Computed values

Task: estimate the RPBE result for the (110) facet of tetragonal Sc2ZrN3 (space group I4/mmm, #139).
Answer: adsorption energy of N by RPBE 0.99 eV

Q: What does DFT (r2SCAN) give for the (130) facet of orthorhombic Zr3AlO (space group Cmcm, #63)?
A: The adsorption energy of whole H2 in r2SCAN is -0.51 eV.

Q: What does DFT (r2SCAN) give for monoclinic SnSe5 (space group C2/m, #12)?
A: The electronic permittivity by r2SCAN is 14.94.

Q: What does DFT (r2SCAN) give for rhombohedral SmYFe6 (space group R3m, #160)?
A: The bulk modulus is 105 GPa.

Q: What does DFT (r2SCAN) give for the (10-17) facet of rhombohedral ZnInAlO4 (space group R3m, #160) (remark: may be polar)?
A: The surface energy is 1.7 J/m2.

Task: estimate the r2SCAN, from the Fermi surface result for hexagonal CeNiAl (space group P-62m, #189).
Answer: mean plasma frequency 1.96 eV

Task: estimate the DFT (r2SCAN) result for tetragonal NdGaSb2 (space group I-42d, #122).
Answer: energy of formation -0.8 eV/atom

Task: estimate the hybrid DFT (HSE06) result for orthorhombic PbDy2Te4 (space group Pnma, #62) (remark: 4f levels left out).
Answer: calculated least direct gap 1.68 eV and calculated band gap with spin-orbit coupling 1.20 eV

Task: estimate the HSE06+D3 result for hexagonal Ge2Sb2Te5 (space group P-3m1, #164).
Answer: volume 28 Å³/atom

Q: What does DFT (r2SCAN) give for tetragonal Hf2ZrSb (space group I-4, #82)?
A: The net moment is 0.0 μB/atom.

Task: estimate the DFT (r2SCAN) result for Cu3SbS3 (space group P212121).
Answer: volume 19 Å³/atom
Experimentally, Cu3SbS3 (I-43m) has a volume of 19.51 Å³/atom (diffraction).

Q: What does r2SCAN+rVV10, against HSE06's band edges give for Si on As's site in alacranite (As8S9) (space group P2/c)?
A: The defect's donor level, below the conduction-band bottom is 1.85 eV, the defect's acceptor level, above the valence-band top is 1.41 eV, the defect's deepest level, from the nearer band edge is 0.98 eV, the peak of the defect's emission is 0.93 eV and the defect's classical barrier to capture is 0.44 eV.